First-principles data

At the MACE-MPA-0 (machine-learned potential) level, MnPt14Sn (P4/mmm) shows a Hill shear modulus of 58.15 GPa, a VRH Young's modulus of 160.9 GPa, an elastic stiffness c11 of 327.3 GPa, an elastic stiffness c12 of 164.8 GPa, an elastic stiffness c13 of 201.6 GPa and an elastic stiffness c33 of 286.9 GPa. At the DFT (LDA) level, orthorhombic Hg2Sn2STe3 (Pmmm, orthorhombic) (remark: doubtful: it includes the strain energy of another functional's geometry) shows an E_f of -0.2 eV atom⁻¹. At the rVV10 level, triclinic C4H5BrN2O (P-1, triclinic) (pressurized to 3 GPa) shows an average volume per atom of 9 Å³ per atom. When C4H5BrN2O (P-1) at ambient pressure is measured, the volume is 11.53 Å³/atom (293 K, diffraction). According to mBEEF, tetragonal intermetallic Ag2Ir5 (I4/mmm, tetragonal) has a DOS near E_F (about ±0.2 eV) of 0.762 states/eV per atom. According to DFT-PBEsol, monoclinic MgAu2SiS2TeSe (Cc, monoclinic) has an average volume per atom of 24 Å³ per atom. At the EAM (force field) level, tetragonal intermetallic W2Cu5Pt7Pd2 (I-42m, tetragonal) shows an average volume per atom of 14 Å³ per atom. At the DFT (LDA) level, orthorhombic intermetallic V5Tl (Cmmm, orthorhombic) shows a calculated energy band gap of 0.0 eV. At the DFT-r2SCAN level, monoclinic La2V2C3 (lanthanum vanadium carbide) (C2/m, monoclinic) (same cell size and shape as La2Cr2C3) shows an average nearest-neighbour interatomic distance of 2.141 angstrom and a mean V-site bond distance (CN = 4) of 1.979 angstrom. At the DFT-PBEsol level, rhombohedral Mg2Mn2S3Te (R3m, rhombohedral) (remark: without LO-TO splitting) shows a highest-frequency Γ mode without LO–TO splitting of 375 cm^-1. At the PET-OMat-S (machine-learned potential) level, ScMo2AlIn3 (Cmmm) (Cmmm order with 50% unlike pairs) shows a Hill shear modulus of 61.81 GPa, a VRH Young's modulus of 157.3 GPa, a highest Γ-point phonon frequency of the simulation cell of 297.1 cm^-1, a total energy with respect to the Fmm2-ordered phase of -1.033 meV/atom, a ν_H of 0.272 and a polycrystalline longitudinal elastic wave velocity v_l of 5.162 km s⁻¹. At the DFT-r2SCAN level, AgCo5Al6 (Cmmm) shows a DOS near E_F (about ±0.4 eV) of 0.341 states/eV per atom, a spin polarization around the Fermi energy of 21.89 % and a maximum site-projected spin moment of 0.919 μB. At the DFT-PBEsol level, trigonal intermetallic Ir3AgCu2 (P3m1, trigonal) (under biaxial strain of +1% in the (10-10) plane) shows an average volume per atom of 14 Å³ per atom.